First-principles data

formula; space group; system; method; remark; result; experiment
AlLa2Si (0 1 0); P21/m; 12.2 Å thick layer; r2SCAN+SOC; doubtful: it includes the strain energy of another functional's geometry; specific surface energy 1.00 J/m^2; -
BaTiO3; C2221; Pb substituting for Ti (site 1 of 2), 1 in 6; HSE; -; "calculated largest eigenvalue gap in the neighborhood of the Fermi level 3.747 eV; calculated HOMO-LUMO gap 3.747 eV"; undoped BaTiO3 (P4mm): band gap = 3.2 eV
LaZr2Ir2; I4/mmm; (100) surface, 6.8 Å film; HSE; doubtful: it includes the strain energy of another functional's geometry; specific surface energy 1.68 J/m^2; -
GaNi3Pt4; C2/m; -; HSE; -; "DOS within ~0.4 eV of E_F 0.284 states/eV per atom; spin polarization around the Fermi energy -25.80 %; maximum atom-resolved spin moment 1.323 μB"; -
SnSi3Se8; C2; -; BEEF-vdW; -; volume 29.3 Å^3/atom; -
Rb2LiTiCl6; P-3m1; neutral Rb interstitial, 30-atom cell, from the pure elements; DFT-LDA; doubtful: it includes the strain energy of another functional's geometry; E_form -0.65 eV; -
TaLiO3; Cmcm; Sn replacing Ta (SnTa), sublattice concentration 1/6; GGA-PBEsol; -; "lattice parameter along the a axis 6.566 Å; b 7.540 Å; lattice constant c 5.686 Å; mean dopant–neighbour distance over the 5 closest atoms 2.035 Å; ΔV/V (per-atom volumes) 0.721 %"; -
TaNb2Al; P4/mmm; -; PET-MAD-S 1.6 (machine-learned potential); without LO-TO splitting; highest optical phonon frequency at Γ 292 1/cm; -
ordered InTe0.5S0.5 (1 1 0); Pmn21; 15.6 Å thick layer; r²SCAN; -; specific surface energy 0.29 J/m^2; -
MoNb2Hf (1 1 0); P4/mmm; 6.8 Å thick layer; GGA-PBEsol; -; specific surface energy 2.31 J/m^2; -
Ca2SiO4 (0 0 1); C2/c; 8.9 Å thick layer; HISS; -; E_vac − E_VBM 8.21 eV; -
Co2HfSi2; Fmmm; -; SevenNet-l3i5 (machine-learned potential); -; volume 13.4 Å^3/atom; -
Cu5Ni3Pt2; P-6m2; -; HISS; -; DOS within ~0.4 eV of E_F 0.388 states/eV per atom; -
Al3Pd7 (1 1 0); C2/m; 3.9 Å thick layer; HSE; doubtful: it includes the strain energy of another functional's geometry; specific surface energy 1.60 J/m^2; -
pyrochlore Ti2Lu2O7; Fd-3m; -; GGA-PBEsol; -; median photon energy hν for optical transitions 6.873 eV; -
NiPdF6; R-3; Co replacing Ni (CoNi), sublattice concentration 1/4; SCAN+rVV10; -; "net spin magnetic moment per cell 9 μB; maximum atom-resolved spin moment 2.741 μB"; -